Computed values

Within r²SCAN, alpha-PbO2-type GeO2 in Pbcn (+3% shear strain between [010] and [100]) (remark: without LO-TO splitting) is found to have a highest zone-center phonon frequency of 825 cm⁻¹. When unstrained GeO2 (rutile, P42/mnm) is measured, the highest zone-centre phonon is 870 cm⁻¹ (single crystal, nonpolarized backscattering Raman). Within r2SCAN+rVV10, Ta2WSnSe8 in P3m1 (remark: without LO-TO splitting) is found to have a highest zone-center phonon frequency of 285 cm⁻¹. InGa2Al3Sb6 in P3m1 (-1% isotropic strain within the (11-20) plane) was studied in GGA-PBEsol (remark: without LO-TO splitting), where its highest zone-center phonon frequency equals 326 cm⁻¹. NaLiBe2P2 in P-3m1 was studied in GGA-PBEsol (remark: without LO-TO splitting), where its highest zone-center phonon frequency equals 676 cm⁻¹. CsClF6 in R-3 (-0.8% isotropic strain within the (0001) plane) was studied in r²SCAN (remark: without LO-TO splitting), where its highest zone-center phonon frequency equals 578 cm⁻¹. PNbO4 in I4_1/a was studied in GGA-PBEsol (remark: without LO-TO splitting), where its highest zone-center phonon frequency equals 906 cm⁻¹. Cd4Zn2Se2Te3S in P1 was studied in GGA-PBEsol (remark: without LO-TO splitting), where its highest zone-center phonon frequency equals 283 cm⁻¹. In2S2BrI in Cm was studied in PET-OMat-S+D3(BJ) (machine-learned potential) (remark: without LO-TO splitting), where its highest zone-center phonon frequency equals 301 cm⁻¹. Within PET-OMat-S (machine-learned potential), In2Ga2P3As in R3m (remark: without LO-TO splitting) is found to have a highest zone-center phonon frequency of 346 cm⁻¹. InGa3BP5 in R3m was studied in MACE-MPA-0 (machine-learned potential) (remark: without LO-TO splitting), where its highest zone-center phonon frequency equals 577 cm⁻¹. Ti2WCu in P4/mmm was studied in r²SCAN (remark: without LO-TO splitting), where its highest zone-center phonon frequency equals 299 cm⁻¹. Within SevenNet-0 (machine-learned potential), MgYScPt2 in I-4m2 (remark: without LO-TO splitting) is found to have a highest zone-center phonon frequency of 289 cm⁻¹. Within r²SCAN, ZrIn2Ga in I4/mmm (at p = 1 GPa) (remark: without LO-TO splitting) is found to have a highest zone-center phonon frequency of 194 cm⁻¹. Within PET-OMat-S+D3(BJ) (machine-learned potential), AlSiS3 in P-31m (on the lattice of InSiS3) (remark: without LO-TO splitting) is found to have a highest zone-center phonon frequency of 604 cm⁻¹. Within r²SCAN, Ba2InO3F in P4/nmm (remark: without LO-TO splitting) is found to have a highest zone-center phonon frequency of 583 cm⁻¹. Within GGA-PBEsol, La2Pt2Zn in Immm (remark: without LO-TO splitting) is found to have a highest zone-center phonon frequency of 181 cm⁻¹. Within r²SCAN, SrBi2HfO6 in R3 (at p = 3 GPa) (remark: without LO-TO splitting) is found to have a highest zone-center phonon frequency of 643 cm⁻¹. TiTaWMo in Pmmm was studied in HSEsol (remark: without LO-TO splitting), where its highest zone-center phonon frequency equals 276 cm⁻¹. PbSb2O6 (lead metaantimonate) in C2/m was studied in HSE (remark: without LO-TO splitting), where its highest zone-center phonon frequency equals 779 cm⁻¹. WCoPt in Imm2 was studied in r²SCAN (remark: without LO-TO splitting), where its highest zone-center phonon frequency equals 233 cm⁻¹. Pb3SnO6 in R-3 was studied in PBEsol0 (remark: without LO-TO splitting), where its highest zone-center phonon frequency equals 722 cm⁻¹. VPtAl2 in P4/mmm was studied in GGA-PBEsol (remark: without LO-TO splitting), where its highest zone-center phonon frequency equals 371 cm⁻¹. Cu3SbS4 in P-43m (ε_[111] = +1.2%, uniaxial) was studied in PET-OMat-S (machine-learned potential) (remark: without LO-TO splitting), where its highest zone-center phonon frequency equals 288 cm⁻¹. Measurements on Cu3SbS4 (I-42m) find a highest zone-centre phonon of 340 cm⁻¹ (nanostructure, micro-Raman). GaB3P2Sb2 in Cmm2 was studied in GGA-PBEsol (remark: without LO-TO splitting), where its highest zone-center phonon frequency equals 634 cm⁻¹.